When TlS (thallium monosulfide) (space group P63/mmc) is calculated with r2SCAN+rVV10, the modulus of rigidity (G) is 14 GPa and the modulus of elasticity in tension is 36 GPa. We ran r2SCAN on Sr4La4Al6WSiO24 (space group P4mm) and found that its bulk modulus K is 196 GPa. When ThGe4S6 (space group P-1) is calculated with r2SCAN, the r2SCAN electronic dielectric constant is 8.23. We ran r2SCAN, for the best-conducting or the mean polarisation on Ca4TlPb3 (space group P4/mmm) (remark: above a zero of ε1 at 2.89 eV that is too damped to count) and found that its lowest plasmon resonance energy (max-conductivity or avg. polarization) is 11.52 eV. When CdMn3In8O16 (space group P-4m2) is calculated with r2SCAN+U, the modulus of rigidity (G) is 53 GPa and the modulus of elasticity in tension is 142 GPa. When Cs2AgAu (space group Fm-3m) is calculated with r2SCAN+rVV10, the V/N is 38.6 Å^3/atom. When lithium niobite (LiNbO2) (gap: G0W0, wavelength: 1550, thickness: 500) is calculated with r2SCAN with independent particles and G0W0's gap, at 1550 nm, the refractive index at 1550 nm (for photon energies below the direct gap) is 2.81 and the refractive-index anisotropy Δn at 1550 nm (when below the direct energy gap) is 0.984. When NaYCd2Te4 (space group P-3m1) is calculated with r2SCAN+rVV10, the modulus of rigidity (G) is 14 GPa and the modulus of elasticity in tension is 36 GPa. We ran HSE06 on LiGaAs (space group P-3m1) and found that its calculated energy gap is 0.52 eV. When BaOs4B4 (110) (space group P42/n) is calculated with r2SCAN, the E_surf is 1.48 J/m². We ran r2SCAN on NdZn4 (space group Cmcm) and found that its E_f is -0.38 eV atom⁻¹. We ran r2SCAN+rVV10 on AgTe7 (10-1) (space group C2) (remark: may be polar) and found that its E_surf is 0.31 J/m². We ran r2SCANh on K2CdGeSe4 (space group I-42m) and found that its calculated minimum vertical gap between the valence and conduction bands is 2.91 eV, its calculated band gap including spin-orbit coupling is 2.67 eV, its ρ is 4.33 g/cc and its decomposition energy (negative if stable) is -8 meV atom⁻¹. We ran r2SCAN+rVV10 on Y3BiMgSe3 (space group P4/mmm) and found that its magnetic moment per atom is 0.00 Bohr magnetons per atom. We ran r2SCAN on K2IrTaO6 (space group Fm-3m) and found that its E_f is -2.04 eV atom⁻¹. As measured, Cu3AsS4 (Pmn21) has a formation enthalpy of -179 kJ/mol (enargite, 298.15 K). When enargite Cu3AsS4 is calculated with r2SCAN, the E_f is -0.28 eV atom⁻¹. When TiW2O (space group P4/nmm) is calculated with r2SCAN+rVV10, the E_f is -1.28 eV atom⁻¹. We ran r2SCAN+rVV10 on In5Ge5Si5AsP4 (space group Pmn21) and found that its static εr is 13.7. As measured, Zn4B6O13 (I-43m) has a volume of 9.08 Å³/atom (260 K, diffraction). We ran r2SCAN on Zn4B6O13 (space group I-43m) and found that its V/N is 9.0 Å^3/atom. We ran r2SCAN+rVV10 on SbNOF6 (space group P-1) and found that its V/N is 13.6 Å^3/atom. When CaVO2 (space group R-3m) (temperature: 300) is calculated with Boltzmann equation in r2SCAN, the mean relative phonon linewidth at 300 K (BTE, r2SCAN) is 0.70 % and the off-diagonal fraction κOD/κL at 300 K (BTE, r2SCAN) is 0.52 %. When Nb3Si2B2 (space group Immm) is calculated with r2SCAN, the ρ is 6.68 g/cc, the decomposition energy (negative if stable) is 166 meV atom⁻¹, the cohesive energy is 6.42 eV atom⁻¹ and the density of states at the Fermi energy is 0.39 per eV per atom. We ran r2SCAN on Fe2CoAs2P4 (100) (space group Pbca) (no spin) and found that its ionization potential is 5.02 eV. When CaGeP2S6 (space group P1) is calculated with r2SCAN, the bulk modulus K is 14 GPa. We ran Boltzmann equation in the hybrid HSE06+D3 on V2BrClF4 (space group P2/m) (temperature: 300) (remark: without scattering by spins, k-mesh untested) and found that its average κL at 300 K (HSE06, BTE) is 7.54 W/mK, its LTC in the most thermally resistive direction at 300 K from the phonon Boltzmann equation at the HSE06 level is 0.82 W/mK and its anisotropy factor κ_lat(max)/κ_lat(min) at T = 300 K from the BTE with the HSE06 hybrid functional is 13.79. We ran r2SCAN on LiTl2CrF6 (space group P-3m1) and found that its ρ is 6.87 g/cc, its decomposition energy (negative if stable) is -15 meV atom⁻¹ and its cohesive energy is 4.14 eV atom⁻¹. When NdNi2Sb2 (space group I4/mmm) is calculated with r2SCAN, the second-largest principal plasma energy ħω_p as a fraction of the largest is 0.87, the α_sol (flat surface) is 46 %, the daylight transmittance at a film thickness of 10 nm is 31 %, the −ε′/ε″ (633 nm) is 0.02, the optical reflectivity at a wavelength of 633 nm is 52 % and the variation of reflectance R with polarisation at 633 nm is 4 points. Experiment gives AlAsO4 (P3121) a volume of 13.61 Å³/atom (173 K, diffraction). When AlAsO4 (aluminium arsenate) (space group Cmcm) is calculated with r2SCAN, the V/N is 10.5 Å^3/atom. We ran r2SCAN on Pb3Sb4O9 (space group R3c) and found that its modulus of rigidity (G) is 12 GPa and its modulus of elasticity in tension is 30 GPa. We ran fully quasi-harmonic phonons in HSE06 (with r2SCAN's k-mesh correction) on Be6SiO8 (space group P-42m) and found that its mean linear thermal expansivity at T = 300 K from fully quasi-harmonic HSE06 phonons is 4.6 ppm/°C. When Ag2InGaTe4 (211) (space group I-4) is calculated with r2SCAN+rVV10, the E_surf is 0.48 J/m². We ran r2SCAN on chalcopyrite copper aluminium diselenide and found that its magnetic moment per atom is 0.00 Bohr magnetons per atom.